Simulation summary

formula	symmetry	case	experiment	functional	remark	top zone-centre optical mode [cm^-1]
Ti4W5	P-3m1	-	-	PET-OMat-S (machine-learned potential)	without LO-TO splitting	227
Rb3NbSeTe3	R3m	+2.4% biaxial strain in the (0001) plane, other dimensions held	-	r²SCAN	without LO-TO splitting	316
CdBeSSe	Pmn21	+1.6% biaxial strain parallel to (001)	-	r²SCAN	without LO-TO splitting	545
CuGaSe2	P3m1	-	CuGaSe2 (I-42d): highest zone-centre phonon = 257 cm⁻¹ (polarised infrared reflectivity)	GGA-PBEsol	without LO-TO splitting	269
MgTiGa6	P4/mmm	-	-	GGA-PBEsol	without LO-TO splitting	257
hafnium digermanide (HfGe2)	Fddd	using the TiGe2 cell parameters	-	r²SCAN	without LO-TO splitting	294
cubic zirconium trialuminide	-	-	-	vdW-DF3-opt2	without LO-TO splitting	323
W2RuAl	I4/mmm	-	-	GGA-PBEsol	without LO-TO splitting	328
SbGaF6	R-3	-	-	GGA-PBEsol	without LO-TO splitting	564
Ba2SrO3	Cmcm	-	-	GGA-PBEsol	without LO-TO splitting	443
tellurobismuthite (dibismuth tritelluride)	-	-2.4% uniaxial deformation along [1-100]	unstrained Bi2Te3 (tetradymite, R-3m): highest zone-centre phonon = 134 cm⁻¹ (Raman spectroscopy)	GFN1-xTB (tight binding)	without LO-TO splitting	178
Al4Te3SeAt4	P1	at 2 gigapascals	-	HSE06+D3	without LO-TO splitting	404
lithium indium ditelluride (LiInTe2)	P-3m1	at 4 gigapascals	-	GGA-PBEsol	without LO-TO splitting	304
In2Al2P3As	R3m	+1.5% biaxial strain parallel to (0001)	-	r²SCAN	without LO-TO splitting	436
Rh4NiPtAl6	I4/mmm	-	-	HSE	without LO-TO splitting	376
ScTi2N3	P-3m1	-	-	GGA-PBEsol	without LO-TO splitting	582